Calculated properties

HSE06 predicts that BiIn2Se4I in Pnma has a computed Eg of 2.1 eV.

r2SCAN gives LaTi2Pd2 in C2/m, monoclinic a computed Eg of 0.0 eV.

r2SCAN+U predicts that Y3Al3V2O12 in Ia-3d, cubic has a computed Eg of 1.6 eV.

r2SCAN gives Ti6Si2B in P-62m, hexagonal a computed Eg of 0.0 eV.

HSE06 gives Ba6N3Br2F in C2/m, monoclinic a computed Eg of 1.9 eV.

G0W0 with spin-orbit coupling predicts that InAsS3 in Cmc21 has a computed Eg of 1.5 eV.

HSE06 predicts that ikunolite (Bi4S3) in R-3m, rhombohedral has a computed Eg of 0.0 eV.

As measured, GeTe (R3m) has an optical gap of 0.8 eV (crystalline, approximate absorption edge, probably Burstein-shifted above the true gap). HSE06 gives alpha-GeTe in R3m a computed Eg of 0.8 eV.

HSE06 predicts that Lu2MnSe4 spinel has a computed Eg of 2.2 eV.

HSE06 predicts that Cs2Mn3S4 in Ibam has a computed Eg of 3.5 eV.

As measured, CdSe0.8Te0.2 (alloy, P63mc) has a band gap of 1.56 eV (film, optical absorption). G0W0 with spin-orbit coupling gives Cd5TeSe4 in P3m1, trigonal a computed Eg of 0.8 eV.

HSE06 gives Ho4PtGa12 in Im-3m (remark: 4f levels left out) a computed Eg of 0.0 eV.